formula; symmetry; functional; remark; result; measured
ZrAu2; I4/mmm; HSE06; -; μ_spin(Zr) 0.24 Bohr magnetons; -
C15 ZrFe2; Fd-3m; r2SCAN; -; "μ_spin(Zr) 0.72 Bohr magnetons; μ_spin(Fe) 2.51 Bohr magnetons"; ordered moment -0.32 μB (single crystal, for Zr, 4.2 K, polarized and unpolarized neutron diffraction), ordered moment 1.56 μB (MgCu2 type, for Fe)
Zr3Al; Pm-3m; PBE+D3; -; μ_spin(Zr) 0.00 Bohr magnetons; -
Zr2Co; I4/mcm; LDA; -; "μ_spin(Zr) 0.00 Bohr magnetons; μ_spin(Co) 0.00 Bohr magnetons"; -
AuBe5-type ZrNi5; F-43m; rev-vdW-DF2; -; "μ_spin(Zr) 0.00 Bohr magnetons; μ_spin(Ni) 0.00 Bohr magnetons"; -
cubic Laves phase ZrCo2; -; r2SCAN+D4; -; "μ_spin(Zr) 0.34 Bohr magnetons; μ_spin(Co) 1.38 Bohr magnetons"; -
B2 ZrCo; Pm-3m; vdW-DF-cx; -; "μ_spin(Zr) 0.00 Bohr magnetons; μ_spin(Co) 0.00 Bohr magnetons"; -
C15 ZrZn2; -; LAK; -; μ_spin(Zr) 0.76 Bohr magnetons; -
ZrCl3; P63/mcm; revTPSS; it relaxed far from the starting structure; μ_spin(Zr) 0.00 Bohr magnetons; -